First-principles data

crystal & symmetry & system & method & remark & volume [Å³ per atom] & experiment \\
\hline
Ba$_{2}$CuTe$_{3}$ & P-6, No. 174 & - & PET-OMat-S (machine-learned potential) & - & 49.7 & - \\
CsGaS$_{2}$-mC16 & - & ε_[010] = -1%, uniaxial & PET-OMat-S (machine-learned potential) & - & 33.0 & unstrained CsGaS2 (C2/c): volume 30.83 Å³/atom (diffraction) \\
MgBe$_{2}$As$_{2}$ & P-3m1, No. 164 & - & PBEsol & - & 15.7 & - \\
CuAuZn$_{2}$Ge$_{2}$ & R3m, No. 160 & - & PBEsol & - & 17.0 & - \\
Sr$_{2}$HfTiO$_{6}$ & P4/m, No. 83 & - & SevenNet-0 (machine-learned potential) & - & 13.1 & - \\
HfTi2Mo3N6 & P3m1 & - & SevenNet-l3i5 (machine-learned potential) & doubtful: it relaxed to a cell whose proportions differ from the given one's by over 8% & 10.4 & - \\
Ga$_{3}$AlP$_{3}$As & Amm2, No. 38 & ε_[100] = +1.2%, uniaxial & PBE & - & 21.7 & - \\
RuCoNiAl$_{6}$ & P3m1, No. 156 & - & PBE & - & 15.8 & - \\
Ga$_{5}$AlN$_{6}$ & Cm, No. 8 & (100) plane strained biaxially by +1.5% & PBE & - & 11.8 & - \\
NaCuClI & P4/mmm & - & PBE & - & 25.0 & - \\
Ba$_{2}$CaSi$_{6}$ & P-3m1, No. 164 & - & PBEsol & - & 23.3 & - \\
rock salt VC & - & (001) plane strained biaxially by -0.8% & r2SCAN & - & 8.8 & unstrained VC (Fm-3m): volume 9.14 Å³/atom (diffraction) \\
CrNbO$_{4}$ & Cmcm, No. 63 & - & r2SCAN & not the ground state & 12.6 & - \\
Rb$_{2}$PdC$_{2}$ & P-3m1, No. 164 & - & PBEsol & - & 25.8 & volume 26.30 Å³/atom (diffraction) \\
TaVSe$_{5}$ & I4mm, No. 107 & - & PET-OMAD-S (machine-learned potential) & - & 35.9 & - \\
Sc$_{3}$TlB & Pm-3m, No. 221 & at 6 GPa & LDA & - & 18.0 & Sc3TlB (Pm-3m) at ambient pressure: volume 18.47 Å³/atom (diffraction) \\
AlB3N2As2 & Pmm2 & - & rev-vdW-DF2 & - & 13.6 & - \\
BaH$_{2}$ & Pnma, No. 62 & ε_[100] = +1.2%, uniaxial & optB88-vdW & - & 18.6 & unstrained BaH2 (Pnma): volume 18.54 Å³/atom (diffraction) \\
cubic AlN & F-43m, No. 216 & - & LDA & - & 10.3 & AlN (P63mc): volume 10.43 Å³/atom (diffraction) \\
CdZn$_{6}$O$_{7}$ & Imm2, No. 44 & (010) plane strained biaxially by +2.4% & PBEsol & - & 12.7 & - \\
Mg$_{2}$LaTaO$_{6}$ & P4/mmm, No. 123 & - & r2SCAN & - & 15.4 & - \\
BaPb2Zr3O9 & Amm2 & +2% uniaxial strain along [100] & PBEsol & - & 14.7 & - \\
Ti & P6/mmm & +0.8% biaxial strain in the (11-20) plane & EAM (force field) & - & 17.7 & unstrained Ti (P63/mmc): volume 17.64 Å³/atom (diffraction) \\
AuO$_{2}$ & Fd-3m, No. 227 & - & PET-OMat-S (machine-learned potential) & - & 16.9 & - \\
Bi$_{2}$AuCuS$_{4}$ & Pm, No. 6 & - & MACE-MPA-0 (machine-learned potential) & - & 23.4 & - \\
HgZnS$_{2}$ & R3m, No. 160 & - & PBE & - & 23.4 & - \\
Sc3InAl2N6 & C2 & - & PBEsol & - & 10.5 & - \\
lonsdaleite Ge & - & - & PET-OMAD-S (machine-learned potential) & - & 22.8 & Ge (Fd-3m): volume 22.63 Å³/atom (298 K, diffraction) \\
NiAs-type TiS & - & (0001) plane strained biaxially by +0.75% & LDA & - & 14.1 & unstrained TiS (P63/mmc): volume 15.18 Å³/atom (diffraction) \\
fluorite-type PtAl$_{2}$ & Fm-3m, No. 225 & (001) plane strained biaxially by +1% & PBEsol & - & 17.2 & unstrained PtAl2 (Fm-3m): volume 17.20 Å³/atom (diffraction) \\
rock-salt RbH & Fm-3m & - & LDA & - & 24.5 & volume 27.50 Å³/atom (diffraction) \\
Zn$_{4}$TeSe$_{2}$S & P-42m, No. 111 & - & PBEsol & - & 22.9 & - \\